Calculated properties

Task: estimate the PBEsol+D3(BJ) result for antimonselite (Sb₂Se₃) (-2.25% (100) biaxial strain).
Answer: theoretical direct gap E_g,dir 0.767 eV
Experimentally, unstrained Sb2Se3 (orthorhombic, Pnma) has a smallest direct gap of 1.17 eV (298 K).

Task: estimate the HSE06@PBE result for Na3SbO4 [P-43n] (-1% biaxial strain in the (111) plane).
Answer: theoretical direct gap E_g,dir 4.087 eV

Task: estimate the rev-vdW-DF2 result for SiWO₅ [Pm, no. 6] (+1% (001) biaxial strain) (remark: doubtful).
Answer: orientationally averaged effective hole mass (harmonic average) 3.653 mₑ

Q: What does PBE give for In₂GaAl₂P₅ [Cm, no. 8] (-3% (001) biaxial strain)?
A: The electron effective mass m* is 0.36 mₑ.

Task: estimate the PBEsol result for FePt3 [P4/mmm] (+1.5% biaxial strain in the (001) plane).
Answer: DOS near E_F (about ±0.4 eV) 0.947 states/eV per atom, max. atomic spin moment m_s 3.245 μB, elastic strain energy 5.703 meV/atom and half-trace of the in-plane stress tensor (compression negative) 4.095 GPa
Experimentally, unstrained FePt3 (Cu3Au type, Pm-3m) has an ordered moment of 3.3 μB (for Fe, atomically ordered, neutron diffraction).

Q: What does PBEsol give for Ru₂Co₂NiSi₁₀ [R3m, no. 160] (+2% (0001) biaxial strain)?
A: The DOS near E_F (about ±0.4 eV) is 0.384 states/eV per atom, the elastic strain energy is 9.607 meV/atom and the half-trace of the in-plane stress tensor (compression negative) is 5.161 GPa.

Task: estimate the PBEsol result for Y₂PCl₃ [P4/mmm, no. 123] (+0.75% (100) biaxial strain) (remark: doubtful).
Answer: DOS near E_F (about ±0.2 eV) 0.239 states/eV per atom

Task: estimate the LDA result for tetragonal SrTiO3 [I4/mcm] (remark: doubtful: it includes the strain energy of another functional's geometry).
Answer: ΔE_f -3.53 eV/atom
In experiments on SrTiO3 (Pm-3m), the formation enthalpy is -1671 kJ/mol (298 K, Kubaschewski's thermochemical tables).